[PBEsol] tetragonal HfGeO4 (space group I41/a), [100] axis strained uniaxially by +2.4%: static dielectric constant = 18.3
[GW (G0W0 from r²SCAN)] tetragonal InAgTe2 (space group I-42m), -1% (110) biaxial strain: calculated band gap = 1.82 eV; vs experiment: unstrained InAgTe2 (chalcopyrite, I-42d): band gap 0.96 eV
[HSE12] Ta4Nb3 (space group P6/mmm): volume = 18.4 Å³ per atom
[HISS] TaNbMn (space group Imma) (remark: doubtful: the cell isn't fully relaxed): density of states within about 0.2 eV of the Fermi level = 0.685 states/eV per atom, spin polarisation near the Fermi level = 10.02 %, largest spin moment on one atom = 3.843 μB
[HSE06] NbRu4Mo (space group P-6m2): calculated band gap = 0.00 eV
[PET-OMat-S (machine-learned potential)] LuSH (space group P63/mmc): lowest optical phonon at the zone centre (negative if imaginary) = 88.02 cm⁻¹
[HSE06] RbBrF2 (space group P63/mmc), -2% biaxial strain in the (0001) plane: calculated band gap = 4.53 eV
[r2SCAN] MnAlF5 (space group Immm), +2.4% biaxial strain in the (100) plane, other dimensions held: magnetic moment = 0.71 μB per atom
[r2SCAN] monoclinic MoWTaP3 (space group Cm): lattice constant a = 8.585 Å, lattice constant b = 3.259 Å, lattice constant c = 6.514 Å, density = 10.30 g/cm³, mean distance to the nearest neighbour = 2.460 Å, β of the conventional cell = 101.6 °
[PBEsol] tetragonal ordered Ta0.5Nb0.5Pd (space group P4mm), with the lattice vectors of TaVPd2: density of states within about 0.2 eV of the Fermi level = 0.655 states/eV per atom, mean Fermi velocity = 4.112 10⁵ m/s
[r2SCAN] tetragonal GaPt2Ag (space group I4/mmm), with the lattice vectors of MgPt2Ga: density of states within about 0.2 eV of the Fermi level = 0.241 states/eV per atom, mean Fermi velocity = 10.42 10⁵ m/s, Drude plasma energy (mean over directions) = 7.214 eV, Drude plasma energy (in the basal plane) = 6.420 eV, Drude plasma energy (along c) = 8.584 eV, resistivity times mean free path, ρλ (mean over directions) = 10.80 10⁻¹⁶ Ω m²
[PET-OMat-S (machine-learned potential)] rhombohedral WNb2C2 (space group R3m): lowest optical phonon at the zone centre (negative if imaginary) = 92.97 cm⁻¹
[HSE06] orthorhombic AlGaZr (space group Pmma): volume = 17.7 Å³ per atom
[HSE06+D3(BJ)] monoclinic Sb2S3 (space group P21/c): calculated smallest direct gap = 2.343 eV; vs experiment: Sb2S3 (Pnma): smallest direct gap 1.72 eV (single crystal, optical absorption)
[r2SCAN] K2Ta2SeS3 (space group P3m1): density = 6.215 g/cm³, mean distance to the nearest neighbour = 2.668 Å, lattice constant a = 3.470 Å, lattice constant c = 15.76 Å, mean distance from the K site to its 6 nearest neighbours = 3.113 Å
[PBEsol] CsCl-type InRh (space group Pm-3m), +0.8% (110) biaxial strain: density of states within about 0.2 eV of the Fermi level = 0.609 states/eV per atom, mean Fermi velocity = 4.014 10⁵ m/s, energy relative to the unstrained cell = 1.444 meV/atom, mean in-plane stress, positive in tension = 1.781 GPa
[r2SCAN] LaAg2GeSi (space group I4mm), -1.2% biaxial strain in the (001) plane: volume = 20.0 Å³ per atom
[r²SCAN+D3(BJ)-ATM] tetragonal ZnPt4Ca3 (space group I4/mmm): formation energy = -0.75 eV per atom
[rMS-RPBEl] L12 Ir3Ta, at 2 GPa: volume = 14.6 Å³ per atom; vs experiment: Ir3Ta (Pm-3m) at ambient pressure: volume 14.70 Å³/atom (diffraction)
[PBEsol] orthorhombic Ga2La2O2Se3S (space group Pmc21): electron effective mass = 0.67 electron masses
[PBEsol] tetragonal AlSc4CuTe8 (space group P-42m): volume = 33.4 Å³ per atom
[PBEsol] rhombohedral TiAl2ZnO6 (space group R3): formation energy = -2.79 eV per atom
[HSEsol] YScZn2 (space group P4/mmm): calculated band gap = 0.00 eV
[PET-OMAD-S (machine-learned potential)] trigonal SrAl2SiSn (space group P3m1): elastic constant C44 = 9.31 GPa, Poisson's ratio (Hill average) = 0.357, longitudinal speed of sound in a polycrystal = 4.165 km/s, transverse speed of sound in a polycrystal = 1.964 km/s, elastic Debye temperature = 226.2 K